DFT results

We ran HSE06 on Ge1 Sb2 Se4 [R3m, rhombohedral] and found that its calculated band gap is 0.35 eV. We ran PBE+D3(BJ) on ordered Sn₀.₅Si₀.₅O₂(010) [Cmmm, orthorhombic] (9.7 Å film) and found that its calculated band gap is 1.37 eV. We ran LDA on Al2 Au1 Cu1 [P2₁/m, monoclinic] and found that its calculated band gap is 0.00 eV. We ran PBE on a (101) film of WSi2 (about 9 Å thick, with Ge for the outermost Si) and found that its calculated band gap is 0.00 eV. Experiment gives bulk BN (cubic, F-43m) a band gap of 6.4 eV. When the (110) surface of BN [F-43m] (6.4 Å film) is calculated with HSE06@PBE, the calculated band gap is 3.73 eV. We ran LDA on B11 ZrAg(110) [P4/nmm, tetragonal] (9.7 Å film) and found that its calculated band gap is 0.00 eV. When Mg1 Se1 Te1 Zn1 [R3m, rhombohedral] is calculated with PBEsol, the calculated band gap is 0.43 eV. Experiment gives Si0.5Ge0.5 (alloy, amorphous) an optical gap of 1.43 eV (film, hydrogenated a-Si,Ge:H, about 50 at.% Ge, magnetron sputtered, Tauc plot). When wurtzite Si₀.₅Ge₀.₅(112̄0) [P6₃mc, hexagonal] (5.9 Å film, hydrogen-capped) is calculated with PBE, the calculated band gap is 2.18 eV. We ran HSEsol on a sheet of Bi2PV3C6 and found that its calculated band gap is 0.89 eV. We ran PBEsol on Y3AlO6 [R3] and found that its calculated band gap is 4.57 eV. Experiment gives Lu2O3 (Ia-3) a band gap of 5.79 eV (optical spectra). When hexagonal lutetium oxide is calculated with HSEsol, the calculated band gap is 5.50 eV. We ran HSE06@PBE on C1 O8 Si3 [P4̄, tetragonal] and found that its calculated band gap is 8.26 eV. When ordered Sn₀.₂₅Si₀.₇₅ [P3, trigonal] is calculated with PBE, the calculated band gap is 0.32 eV. Measurements on bulk Al4C3 (R-3m) find a band gap of 3.0 eV (approximate value). When rhombohedral aluminum carbide(101̄1) [R3̄m, rhombohedral] (11.5 Å film) is calculated with PBE, the calculated band gap is 1.51 eV. When PbFCl-type BaFI is calculated with PBEsol, the calculated band gap is 3.76 eV. When Al2 As1 B3 In1 Sb5 [P1, triclinic] is calculated with r2SCAN (remark: doubtful: the gap is so narrow that the bands may be crossed or inverted), the calculated band gap is 0.09 eV.